DFT results

Calculations on CoOs3 (Pmmm) with r²SCAN yield a formation energy of 0.47 eV/atom.
Calculations on MgZn3Te4 (I-42m) with TASK yield a computed excess of the least direct gap over the band gap in TASK of 0.00 eV.
With derived from AMSET without the carriers' screening of phonons (r2SCAN's bands fitted to HSE06's, with spin-orbit coupling), and from the phonons' Boltzmann equation (r2SCAN), we obtain for Hg2GeSiP4 (I-4) a peak figure of merit with holes at 300 K for the calculated lattice of 0.131.
With r²SCAN, we obtain for orthorhombic MgSiN2 (remark: without LO-TO splitting) a highest zone-center phonon frequency of 968 cm-1. Experiment gives it a highest zone-centre phonon of 1026 cm⁻¹ (wurtzite-derived orthorhombic, powder, Raman).
With r²SCAN, we obtain for BaAg2Sn2 (112) (I4/mmm) a surface energy of 0.64 J/m2.
With r2SCAN+U, we obtain for BaFe2(P2O7)F2 (Pmmn) a bulk modulus of 85 GPa.
With ensemble Monte Carlo (on r2SCAN's valleys corrected by HSE06), we obtain for CdZn4Se4S (Imm2) a mean velocity of electrons over their first 50 nm at 100 kV/cm of 3.23 10⁷ cm/s and a drift velocity of electrons at 100 kV/cm of 0.95 10⁷ cm/s.
Calculations on YPt8As2 (C2/m) with r²SCAN yield a phonon-limited resistivity at 300 K of 51.4 μΩ cm.
Calculations on NaScO2 (R-3m) with r²SCAN yield a formation energy of -2.83 eV/atom.
With r2SCAN, for the best-conducting or the mean polarisation, we obtain for BiU2ON (I-4m2) (remark: above a zero of ε1 at 6.38 eV that is too damped to count) an energy of the lowest plasmon for the best-conducting or the mean polarisation of 15.60 eV.
Calculations on Ag2CdSiTe4 (I-42m) with AMSET without the carriers' screening of phonons (r2SCAN's bands fitted to HSE06's, with spin-orbit coupling) yield a mobility of electrons at 300 K by AMSET of 760 cm²/(V s), a peak power factor with electrons at 300 K by AMSET of 4.7 μW/(cm K²), a Seebeck coefficient with 10¹⁹ electrons per cm³ at 300 K by AMSET of -85 μV/K, a peak figure of merit with electrons at 300 K for an assumed lattice of 0.13, a mobility of electrons at 300 K by AMSET along the second-best axis of 758 cm²/(V s) and a rate at which polar phonons scatter electrons in the pure crystal at 300 K of 18.2 per ps.
With r²SCAN, we obtain for the (110) surface of tetragonal WSi2 (I4/mmm) a work function of 4.22 eV. In the lab, WSi2 (I4/mmm) shows a work function of 4.7 eV (approximate mid-value of reported values).